Q: What does r²SCAN give for IrLiSiZr (F-43m, cubic)?
A: The bulk modulus B0 is 168 GPa.

Q: What does HSE06 give for OsRh₈Ru (P2/m, monoclinic) ((100) in-plane biaxial strain of -1%)?
A: The strain energy Es is 5.704 meV atom⁻¹ and the average in-plane normal stress (+ tensile, − compressive) is -7.061 GPa.

Task: estimate the r²SCAN result for CaMg₅Se₆ (C2/m, monoclinic) ((100) biaxial strain, ε∥ = +1.6%, ε⊥ = 0).
Answer: calculated min. direct gap 2.982 eV

Q: What does r²SCAN give for Hf₃Pd₆TiZr₂ (Cmm2, orthorhombic)?
A: The calculated E_gap is 0.00 eV.

Task: estimate the r²SCAN result for Au₅Bi₂CoIn₂ (P3m1, trigonal) (2 GPa) (remark: doubtful).
Answer: mean density of states in a window of roughly ±0.2 eV centred on EF 0.419 states/eV per atom

Q: What does PET-OMat-S (machine-learned potential) give for Ge₄Ir (P3₁21, trigonal) ((0001) biaxial strain, ε∥ = -4.5%, ε⊥ = 0)?
A: The strain energy Es is 65.18 meV atom⁻¹ and the average in-plane normal stress (+ tensile, − compressive) is -14.27 GPa.

Q: What does r²SCAN give for Ge₄HfV₆Zr (Amm2, orthorhombic) ((001) biaxial strain, ε∥ = +2.4%, ε⊥ = 0)?
A: The average nearest-neighbour interatomic distance is 2.633 Å, the shortest center-to-vertex distance in the V coordination polyhedron is 2.603 Å and the distance from V to its farthest first-shell neighbor is 3.414 Å.

Q: What does SevenNet-0 (machine-learned potential) give for BRu₆ScTi (P4/nmm, tetragonal)?
A: The bulk modulus B0 is 218 GPa.

Task: estimate the r²SCAN result for As₃Bi₄Se (Pm, monoclinic).
Answer: calculated E_gap 0.00 eV

Q: What does SevenNet-l3i5 (machine-learned potential) give for ordered AuCd₀.₅Zn₀.₅ (P4/mmm, tetragonal) (remark: doubtful: it relaxed to a cell whose proportions differ from the given one's by over 8%)?
A: The formation energy from the elements is -0.21 eV/atom.

Task: estimate the MACE-MPA-0 (machine-learned potential) result for Al₂CuIr₂MnZr₂ (Fmm2, orthorhombic) ((100) in-plane biaxial strain of +2.25%).
Answer: strain energy Es 10.93 meV atom⁻¹ and average in-plane normal stress (+ tensile, − compressive) 4.684 GPa

Q: What does r²SCAN give for HfTiO4 (P-4m2) (remark: doubtful)?
A: The conduction-band effective mass is 1.19 m_e.

Q: What does PBEsol give for Al₃As₂GaN₂ (Cm, monoclinic) ((010) in-plane biaxial strain of -0.5%)?
A: The volume is 15.5 Å^3/atom.

Q: What does r2SCAN+D3(BJ) give for S₃Se₃VW₂ (Cm, monoclinic)?
A: The calculated E_gap is 0.00 eV.

Q: What does r²SCAN give for C₂N₃Ti₅ (Immm, orthorhombic) ((001) in-plane biaxial strain of -1.5%)?
A: The calculated E_gap is 0.00 eV.

Task: estimate the LDA result for ordered Zr₀.₃₇₅Ti₀.₆₂₅Si (Pm, monoclinic).
Answer: mean density of states in a window of roughly ±0.4 eV centred on EF 0.398 states/eV per atom

Q: What does PBEsol give for Hg₂SSe₃Zn₂ (P3m1, trigonal) ((0001) in-plane biaxial strain of +2.4%)?
A: The strain energy Es is 7.796 meV atom⁻¹ and the average in-plane normal stress (+ tensile, − compressive) is 2.234 GPa.

Task: estimate the SevenNet-l3i5 (machine-learned potential) result for As₄Zr₃ (I-43d, cubic).
Answer: formation energy from the elements -0.92 eV/atom

Task: estimate the BEEF-vdW result for HgS₂Te₃Zn₄ (R3m, rhombohedral) ((0001) in-plane biaxial strain of -1%).
Answer: strain energy Es 1.597 meV atom⁻¹ and average in-plane normal stress (+ tensile, − compressive) -0.812 GPa

Q: What does PBE0 give for HfS₆SnTi (R-3, rhombohedral)?
A: The calculated min. direct gap is 2.343 eV.

Q: What does PBEsol give for ordered Ga₀.₅Al₀.₅As (C2/m, monoclinic)?
A: The transverse elastic wave velocity in the polycrystal is 2.940 km s⁻¹ and the elastic-constant Debye temperature TD is 340.2 K.

Q: What does r2SCAN+D3(BJ) give for C₉H₅F₃MoO₃ (P1, triclinic) (2 GPa)?
A: The calculated min. direct gap is 3.317 eV.

Q: What does HSE06+D3 give for C₄F₆ (R-3m, rhombohedral) ((0001) biaxial strain, ε∥ = +3%, ε⊥ = 0)?
A: The lowest optical phonon frequency at Γ (imaginary shown as negative) is -36.14 cm-1.

Task: estimate the r²SCAN result for CaSiSeO6 (P312).
Answer: bulk modulus B0 141 GPa

Task: estimate the r2SCAN+rVV10 result for TiTe₂ (titanium ditelluride) (Cmce, orthorhombic).
Answer: mass density 5.912 g/cm3, average nearest-neighbour interatomic distance 2.769 Å, a-axis lattice constant 3.788 Å, lattice parameter b 6.514 Å, lattice constant c 13.80 Å and mean distance between the titanium site and the 6 closest atoms 2.770 Å
In the lab, TiTe2 (hexagonal, P-3m1) shows a density of 6.34 g/cm³.

Q: What does SevenNet-0 (machine-learned potential) give for InMgNiPt (P4/mmm, tetragonal)?
A: The bulk modulus B0 is 127 GPa.

Task: estimate the PBEsol result for NbO₁₆Ta₃Y₄ (C2, monoclinic).
Answer: formation energy from the elements -3.36 eV/atom

Task: estimate the MACE-MPA-0 (machine-learned potential) result for Ag₄Ni₃Sr₂ (Fmmm, orthorhombic).
Answer: volume 19.3 Å^3/atom

Q: What does rVV10 give for 2H-tantalum ditelluride?
A: The volume is 28.6 Å^3/atom.
In experiments on TaTe2 (C2/m), the volume is 26.32 Å³/atom (diffraction).

Task: estimate the HSE06 result for Al₂Mo₄Nb₃ (P-3m1, trigonal).
Answer: volume 16.2 Å^3/atom

Q: What does r2SCAN+rVV10 give for Pb2CdBeS4 (P3m1)?
A: The calculated E_gap is 0.75 eV.

Task: estimate the r²SCAN result for CdZn7S7Se (P3m1).
Answer: conduction-band effective mass 0.19 m_e